Computed values

| Compound | Space group | Case | Method | Remark | Result | expt. |
|---|---|---|---|---|---|---|
| ordered LuTe0.5S0.5 | P63/mmc | - | PET-OMat-S (machine-learned potential) | - | K0 83 GPa | - |
| LaHBrI | P-3m1 | - | r2SCAN+D3(BJ) | - | directional harmonic mean hole mass ⟨1/mh*⟩⁻¹ 1.851 m_e; Voigt–Reuss–Hill shear modulus 14.77 GPa; E_Hill 36.58 GPa; c11 76.94 GPa; c12 17.84 GPa | - |
| FeNiAs | P-62m | - | LDA | - | density of electronic states g(E) within roughly 0.2 eV on either side of the Fermi level 0.783 states/eV per atom; DOS spin polarization near EF -68.27 %; max. atomic spin moment ms 1.420 μ_B | - |
| MoCo5 | Cmmm | - | BEEF-vdW | - | average volume per atom 11.5 A^3/atom | - |
| CoNiAl2 | P4/mmm | - | r2SCAN | - | ρ_calc 6.191 g/cm³; mean nearest-neighbour distance 2.458 Å; a 2.821 Å; lattice parameter c 5.785 Å; average nearest-neighbor distance at the 8-coordinate Co site 2.452 Å | - |
| AgGaS2 | R3m | - | HSEsol | - | theoretical smallest valence-to-conduction band gap at the same k-point 1.764 eV; directional harmonic mean hole mass ⟨1/mh*⟩⁻¹ 0.564 m_e; median photon energy hν for optical transitions 5.827 eV | AgGaS2 (chalcopyrite, I-42d): band gap = 2.73 eV (300 K) |
| MoMn2Al5 | I4/mmm | -4.5% uniaxial strain along [100], other dimensions held | PBEsol+DMFT | - | largest persistent d-electron local moment in the paramagnet 2.113 μ_B; max. d-shell μ_inst 2.672 μ_B | - |
| Mg3TeSe2 | Immm | +1% biaxial strain in the (010) plane | r2SCAN | - | directional harmonic mean hole mass ⟨1/mh*⟩⁻¹ 0.517 m_e; E_strain 1.654 meV/atom; average of the two in-plane principal stresses (tension taken as positive) 1.177 GPa | - |
| ZnCdSeTe | P3m1 | - | PBE0 | - | theoretical E_gap 2.34 eV | - |
| CuAg7 | Fm-3m | - | PBEsol | - | K0 122 GPa | - |
| Nb3Fe2Au | P4/mmm | - | PBEsol | - | lowest optical phonon frequency at Γ (imaginary shown as negative) 74.13 cm⁻¹ | - |
| famatinite Cu3SbS4 | I-42m | +1% strain along the [001] axis, no transverse cell relaxation | r2SCAN | - | density of electronic states g(E) within roughly 0.2 eV on either side of the Fermi level 0.150 states/eV per atom; E_strain 0.480 meV/atom; uniaxial stress (tension positive) 0.984 GPa | - |
| LiVIrAl | F-43m | - | LDA | - | formation energy per atom -0.62 eV/atom | - |
| RhIn3 | P42/mnm | at 2 GPa | r2SCAN | - | volumetric change -2.165 % | - |
| Hf4ZrSnN8 | Amm2 | +2.4% strain along the [010] axis, no transverse cell relaxation | HSE06 | - | theoretical smallest valence-to-conduction band gap at the same k-point 1.476 eV | - |
| Co4NiPt4Cu | Cm | at 4.5 GPa | HSE06 | - | theoretical E_gap 0.00 eV | - |
| S2As2O9 | P21/c | at a pressure of 2 GPa | MACE-MPA-0+D3(BJ) (machine-learned potential) | - | lowest optical phonon frequency at Γ (imaginary shown as negative) 34.47 cm⁻¹ | - |
| Sn2SeTe | - | sheet, +1% biaxial strain in its plane | r2SCAN | - | E_vac − E_VBM 4.55 eV | - |
| K3Mg2F7 | I4/mmm | - | PBEsol | - | onset energy of strong light absorption (abs. coeff. 10/μm) 8.060 eV; R(589 nm) 3.438 %; refractive index n (λ = 589 nm) 1.455; extinction coefficient κ (λ = 589 nm) 0.000; refractive index n (λ = 193 nm) 1.580; extinction coefficient κ (λ = 193 nm) 0.000 | - |
| Cd3Be2Se4Te | R3m | [0001] axis strained uniaxially by +2% | r2SCAN | - | theoretical E_gap 0.32 eV | - |
| CrIr2 | Cm | - | HSE06 | - | density of electronic states g(E) within roughly 0.2 eV on either side of the Fermi level 0.552 states/eV per atom | - |
| C14H8Fe2N6O4S4 | P-1 | at 4 GPa | HSE06+D3 | - | average volume per atom 10.8 A^3/atom | C14H8Fe2N6O4S4 (P-1) at ambient pressure: volume = 12.81 Å³/atom (273 K, diffraction) |
| Sr3Pd7Cu2 | R-3m | at a pressure of 2.5 GPa | r2SCAN | - | density of electronic states g(E) within roughly 0.4 eV on either side of the Fermi level 0.371 states/eV per atom | - |
| HgMg5Se4Te2 | P3m1 | - | EV93 | - | electron effective mass 0.20 m_e | - |
| BaFe2Si | P63/mmc | - | r2SCAN | doubtful | Voigt–Reuss–Hill shear modulus 30.55 GPa; E_Hill 78.74 GPa; c11 169.0 GPa; c12 54.69 GPa; c13 13.84 GPa; c33 93.78 GPa | - |
| ordered Cd0.75Hg0.25S | Amm2 | -0.75% equibiaxial strain in (010) | DD-PBE0 | - | theoretical smallest valence-to-conduction band gap at the same k-point 1.637 eV; median photon energy hν for optical transitions 6.275 eV | - |
| PbTa7O9 | P4/mmm | - | PBEsol | - | lowest optical phonon frequency at Γ (imaginary shown as negative) -72.58 cm⁻¹ | - |
| anti-La2O3-type Mg3N2 | - | +3% equibiaxial strain in (11-20) | MACE-MPA-0 (machine-learned potential) | - | average volume per atom 12.0 A^3/atom | - |
| Pb2SnSi3C6 | P1 | - | HSEsol | - | average volume per atom 13.5 A^3/atom | - |
| Fe2Al | P-3m1 | - | HSE06 | - | average volume per atom 12.8 A^3/atom | - |
| Sr3Ga3Ge2TaO14 | P321 | +3% equibiaxial strain in (0001), other strain components zero | TM | - | electron effective mass 0.39 m_e | - |
| 33R-SiC | - | - | GFN1-xTB (tight binding) | - | theoretical E_gap 2.27 eV | band gap = 3.0 eV (33R) |